Computed values

We ran DFT (PBEsol) on neutral Pb on the Se site (Pb_Se) in tetragonal I2 Li4 Pb1 Se2 (P4/mmm) (36-atom supercell, referenced to the pure elements) and found that its E_form is 4.00 eV.
When the (110) facet of Heusler LuCu₂In (film thickness 4.6 Å) is calculated with DFT (PBE), the calculated energy band gap is 0.00 eV.
When a nanosheet of Hf1 Se1 Te1 is calculated with MS2, the near-Fermi-level density of states (DOS, window half-width ≈ 0.4 eV) is 0.206 states/eV per atom.
We ran LAK on the (001) surface of ZrSnO4 (I41/amd) (3.4 Å film) and found that its electron affinity χ is 5.63 eV.
When hexagonal Co3 Cu3 Nb1 Ta1 (P6̄m2) is calculated with r2SCAN meta-GGA, the a-axis lattice constant is 5.208 angstrom and the c lattice constant is 4.202 angstrom.
We ran DFT (PBE) on monoclinic ordered ZnS₀.₂₅Se₀.₂₅Te₀.₅ (Cm) and found that its lowest optical-branch frequency at the BZ center (negative for an imaginary mode) is 46.53 cm⁻¹.
When Hg substituting for Ga (site 3 of 3) in AlGaAs2 (Cm) (1 in 9) is calculated with HSE06 hybrid DFT (remark: doubtful), the M_tot per cell is 1 Bohr magnetons.
When the (112̄0) facet of rhombohedral Co1 Cu3 (R3̄m) (film thickness 6.2 Å) is calculated with DFT (PBEsol), the calculated energy band gap is 0.00 eV.
When a neutral Rb interstitial in RbSn2AsBr2 (P-6m2) (24-atom cell, from the pure elements) is calculated with r2SCAN meta-GGA, the E_form is -1.20 eV.
We ran DFT (PBE) on Sn substituting for P (Sn_P) in rhombohedral F6 Li1 P1 (R3̄) (+3% biaxial strain in the (0001) plane (indexed on the ordered cell), 1 in 4) and found that its a-axis lattice constant is 5.219 angstrom, its c lattice constant is 13.28 angstrom, its mean dopant-site bond length (CN = 6) is 1.991 angstrom and its per-atom volume change ΔV/V0 is 5.356 %.
When the (111) facet of diamond-cubic Ge (H-passivated thin film, t = 19.5 Å) is calculated with DFT-LDA, the electron affinity χ is 4.19 eV.
When a sheet of Sn2Ge2SSe3 (Pm) (2 layers) is calculated with rev-vdW-DF2 (remark: doubtful), the electron affinity χ is 3.48 eV.
We ran DFT (PBEsol) on YPtBi (F-43m) and found that its a-axis lattice constant is 6.650 angstrom, its D_calc is 11.13 g cm⁻³, its avg. NN distance rNN is 2.880 angstrom and its mean Y–neighbor distance (4 nearest neighbors) is 2.880 angstrom. In the lab, it shows a = 6.64 Å (half-Heusler (MgAgAs type), single crystal, X-ray diffraction).
When the (100) facet of orthorhombic C2 Ru1 (Pmmn) (film thickness 6.4 Å) is calculated with r2SCAN+rVV10, the near-Fermi-level density of states (DOS, window half-width ≈ 0.2 eV) is 0.597 states/eV per atom.
When Mo3FeCo2B3 (Amm2) is calculated with DFT (PBE), the near-Fermi-level density of states (DOS, window half-width ≈ 0.4 eV) is 0.727 states/eV per atom, the spin polarization near EF is -1.15 % and the max. atomic spin moment ms is 1.333 Bohr magnetons.
We ran PBEsol+D3 on the (11-20) surface of Mg3P2 (P-3m1) (12.4 Å film) and found that its electron affinity χ is 3.19 eV.
When trigonal Mg3 O2 Se1 (P3̄m1) is calculated with DFT (PBE), the average volume per atom is 13.1 Å³ per atom.
When Ta3Ge5Si (C2) is calculated with PET-OMat-S (machine-learned potential), the Hill shear modulus is 96.07 GPa, the isotropic Young's modulus in the Voigt–Reuss–Hill (VRH) scheme is 238.9 GPa, the Poisson's ratio (Hill) is 0.243, the vL (polycrystal) is 5.154 km s⁻¹, the transverse sound velocity vt of the polycrystalline aggregate is 3.002 km s⁻¹ and the θD from elastic constants is 392.1 K.
We ran DFT (PBEsol) on orthorhombic Cu1 Mg1 O2 (Amm2) and found that its calculated energy band gap is 0.00 eV.
When a nanosheet of monoclinic S6 Sn2 V1 (C2/m) (2 ML) is calculated with PBE+D3(BJ) (remark: doubtful: the cells may differ in a second way, such as a distortion that only some of them made, so their differences needn't come from the stated change), the near-Fermi-level density of states (DOS, window half-width ≈ 0.2 eV) is 0.256 states/eV per atom and the spin polarization near EF is 92.18 %.
We ran DFT-LDA on neutral Cl on the Br site (Cl_Br) in hexagonal Br1 Cl2 Na3 (P6̄m2) (periodic cell with 24 atoms) and found that its calculated largest eigenvalue gap in the neighborhood of the Fermi level is 3.631 eV and its calculated HOMO-LUMO gap is 3.631 eV.
When a neutral As interstitial in CuPt-ordered In2PAs (R3m) (28-atom cell) is calculated with PBE+D3 (remark: doubtful: the moment doesn't fit the electron count, so bands are partly filled on this k-mesh), the M_tot per cell is 0.877 Bohr magnetons and the max. atomic spin moment ms is 0.355 Bohr magnetons.
When a neutral Ir-on-Pa antisite in PaIr3 (P4/mmm) (under +2.4% of biaxial strain in the (001) plane, 32-atom cell) is calculated with DFT (PBEsol), the average displacement of first-nearest-neighbor atoms away from the defect site is -0.082 angstrom and the max. displacement of host atoms is 0.086 angstrom.
We ran DFT (PBEsol) on orthorhombic ordered Cs₁.₅Rb₁.₅AuGe₄ (Pmm2) (remark: doubtful) and found that its reciprocal of the direction-averaged inverse hole effective mass is 0.420 m0.